We ran HSE on CdPd5AlGa [I4mm] (remark: doubtful: it includes the strain energy of another functional's geometry) and found that its formation energy from the elements is -0.78 eV atom⁻¹. When L10 AuCu [P4/mmm] (-4.5% biaxial strain in the (100) plane) is calculated with r²SCAN, the cell volume per atom is 14.4 Å^3/atom. When unstrained AuCu (P4/mmm) is measured, the volume is 14.39 Å³/atom (diffraction). We ran DFT-LDA on Ag5Al2 [I4/mmm] (at 2.5 GPa) and found that its R at 589 nm is 66.93 %, its refractive index at 589 nm is 1.809, its optical extinction coefficient at a wavelength of 589 nm is 3.740, its refractive index at 193 nm is 1.131 and its optical extinction coefficient at a wavelength of 193 nm is 1.304. When orthorhombic calcium zirconate is calculated with evGW0@r2SCAN, the computed smallest valence-to-conduction band gap at the same k-point is 6.119 eV. When TaW3S2Se4Te2 [P3m1, no. 156] is calculated with r²SCAN (remark: doubtful: it includes the strain energy of another functional's geometry), the formation energy from the elements is -0.60 eV atom⁻¹. We ran r²SCAN on Zn5Cd3S6Te2 [P3m1, no. 156] (-0.8% isotropic strain within the (0001) plane) and found that its cell volume per atom is 23.7 Å^3/atom. We ran MACE-MPA-0 (machine-learned potential) on GaMnCu2 [Fm-3m, no. 225] and found that its B_0 is 113 GPa. When rhenium hexafluoride [R-3, no. 148] (pressurized to 4 GPa) is calculated with rVV10, the magnetization M is 0.14 μB/atom.